Task: estimate the r²SCAN result for the (11-20) surface plane of ZnMgTeS in P3m1, no. 156.
Answer: valence band maximum below the vacuum level 5.59 eV

Q: What does r2SCAN+rVV10 give for β-As2Te3 in R-3m?
A: The K0 is 34 GPa.
When As2Te3 (R-3m) is measured, the bulk modulus is 37 GPa (295 K, synchrotron powder XRD in a diamond anvil cell).